Task: estimate the PBE+U result for a nanosheet of MnBiSbTe4 (biaxial strain ε_∥ = +2.4%).
Answer: net magnetization 0.7 Bohr magnetons per atom

Q: What does LDA give for GeSi3O8 (C2) (-0.8% biaxial strain in the (001) plane)?
A: The cell volume per atom is 13 Å³/atom.

Q: What does PBE+D3(BJ) give for W3NbSe6Te2 (P3m1)?
A: The D(E) averaged from about 0.4 eV below to about 0.4 eV above E_F is 0.215 states/eV per atom.

Task: estimate the PBEsol result for α′-Ag3In (Pm-3m).
Answer: enthalpy of formation -0.1 eV atom⁻¹

Q: What does LDA give for monoclinic Li7Mn4IrO12 (C2)?
A: The maximum site-projected spin moment is 3.387 μ_B.

Q: What does PBE give for monoclinic LiCo2O4 (P2/m) (uniaxial [010] strain of -0.75%)?
A: The unit-cell edge length a is 4.876 Å, the lattice parameter b is 2.808 Å, the c lattice constant is 5.155 Å, the crystallographic density D_x is 4.721 g/cc, the mean nearest-neighbour (NN) spacing is 1.922 Å and the min. O–1NN distance is 1.879 Å.
In the lab, Li0.5CoO2 (P2/m) shows a = 4.866, b = 2.81, c = 5.058 Å (X-ray powder diffraction, on the paper's own axes).

Q: What does PET-OMAD-S (machine-learned potential) give for trigonal InGaPSb (P3m1)?
A: The Hill shear modulus is 26.74 GPa, the VRH Young's modulus is 69.08 GPa, the elastic stiffness c11 is 93.10 GPa, the elastic stiffness c12 is 41.39 GPa, the elastic stiffness c13 is 29.14 GPa and the elastic stiffness c33 is 112.3 GPa.

Q: What does HSE06 give for a sheet of CuNi2I6 (remark: doubtful: the k-mesh, or the interpolation on it, may be too coarse)?
A: The maximum site-projected spin moment is 1.453 μ_B.

Task: estimate the r²SCAN+rVV10 result for cubic CoNi (Pm-3m).
Answer: computed energy gap 0.0 eV

Q: What does SevenNet-0 (machine-learned potential) give for orthorhombic ordered Mg0.25Zn0.75S (Pmm2) ((001) in-plane biaxial strain of +1%)?
A: The elastic strain energy is 1.015 meV atom⁻¹ and the avg. in-plane stress (+ = tension) is 0.775 GPa.

Task: estimate the MACE-MPA-0 (machine-learned potential) result for hexagonal BaNaZn2Ge2 (P-6m2) (remark: doubtful: it relaxed to a cell whose proportions differ from the given one's by over 8%; without LO-TO splitting).
Answer: ω_max(Γ) 188 cm-1

Task: estimate the PET-OMAD-S (machine-learned potential) result for cubic Ba2ZrTiO6 (Fm-3m).
Answer: cell volume per atom 14 Å³/atom

Task: estimate the PBE result for monoclinic ZnCdBi4O12 (Pm) ((100) in-plane biaxial strain of -0.8%).
Answer: unit-cell edge length a 5.563 Å, lattice parameter b 8.000 Å, c lattice constant 5.805 Å, crystallographic density D_x 7.750 g/cc, mean nearest-neighbour (NN) spacing 2.131 Å and min. Zn–1NN distance 2.106 Å

Q: What does MACE-MPA-0+D3(BJ) (machine-learned potential) give for trigonal InGa5As6 (P3m1) (uniaxial [0001] strain of -3%)?
A: The cell volume per atom is 23 Å³/atom.

Q: What does PBEsol give for hexagonal TiC (titanium monocarbide) (P63mc)?
A: The cell volume per atom is 12 Å³/atom.
Experiment gives TiC (Fm-3m) a volume of 10.13 Å³/atom (diffraction).

Task: estimate the GFN1-xTB (tight binding) result for orthorhombic NbWMo2S8 (Imm2) ((010) in-plane biaxial strain of +1.5%).
Answer: D(E) averaged from about 0.4 eV below to about 0.4 eV above E_F 0.315 states/eV per atom

Task: estimate the CHGNet 0.3.0+D3(BJ) (machine-learned potential) result for trigonal Sc3In2AlN6 (P3m1) ((0001) in-plane biaxial strain of +1.5%).
Answer: elastic strain energy 4.583 meV atom⁻¹ and avg. in-plane stress (+ = tension) 4.217 GPa

Q: What does LDA give for zinc-blende Si0.5Sn0.5?
A: The S-wave velocity of the polycrystalline material is 2.961 km s⁻¹ and the Debye temperature (elastic) is 327.1 K.

Q: What does rev-vdW-DF2 give for trigonal Ge2Sc2Te5 (P-3m1) (uniaxial [0001] strain of -0.75%)?
A: The average transverse strain is 0.148 %.

Q: What does PET-MAD-S 1.6 (machine-learned potential) give for trigonal Cd3BeS3Se (P3m1)?
A: The enthalpy of formation is -0.8 eV atom⁻¹.

Task: estimate the PET-MAD-S 1.6 (machine-learned potential) result for Nb2Se3 (P21/m).
Answer: enthalpy of formation -1.0 eV atom⁻¹

Q: What does r2SCAN give for orthorhombic HfTiV2O8 (Cmm2)?
A: The d_max from V to its first coordination shell is 2.033 Å.

Task: estimate the r2SCAN result for rock-salt tin antimonide.
Answer: enthalpy of formation 0.0 eV atom⁻¹

Q: What does r2SCAN give for orthorhombic CsCuBr3 (cesium copper tribromide) (C2221) ((010) in-plane biaxial strain of -1.5%)?
A: The elastic strain energy is 1.455 meV atom⁻¹ and the avg. in-plane stress (+ = tension) is -0.457 GPa.

Q: What does PBE give for tetragonal SnFCl (P4/nmm)?
A: The lowest Γ-point phonon frequency excluding acoustic modes (imaginary reported as negative) is -72.97 cm-1.

Q: What does r²SCAN+D4 give for w-BN (P63mc) (remark: without LO-TO splitting)?
A: The ω_max(Γ) is 1149 cm-1.
In experiments on BN (hexagonal layered (h-BN), P63/mmc), the highest zone-centre phonon is 1365 cm⁻¹ (powder, Raman spectroscopy).

Task: estimate the LDA+SOC result for zinc-blende gallium(III) nitride (F-43m).
Answer: computed direct band gap 1.766 eV
When GaN (F-43m) is measured, the band gap is 3.3 eV (zincblende, 0 K, direct).

Q: What does GFN1-xTB (tight binding) give for rock-salt InN (Fm-3m)?
A: The cell volume per atom is 14 Å³/atom.
Measurements on InN (P63mc) find a volume of 15.39 Å³/atom (diffraction).

Q: What does r²SCAN+rVV10 give for Ca2ZrRuO6 (P4/mmm) (remark: doubtful: it includes the strain energy of another functional's geometry)?
A: The enthalpy of formation is -2.7 eV atom⁻¹.

Task: estimate the PBEsol result for CsCl-type AuLi (Pm-3m) (remark: doubtful).
Answer: average electron speed at the Fermi level 8.984 10⁵ m/s

Task: estimate the LAK result for hexagonal HfSiC2 (P63mc).
Answer: direction-averaged hole mass m_h (harmonic mean) 0.551 m_0

Q: What does PBE give for hexagonal AlCu (P63/mmc) (remark: doubtful)?
A: The c lattice constant is 4.906 Å.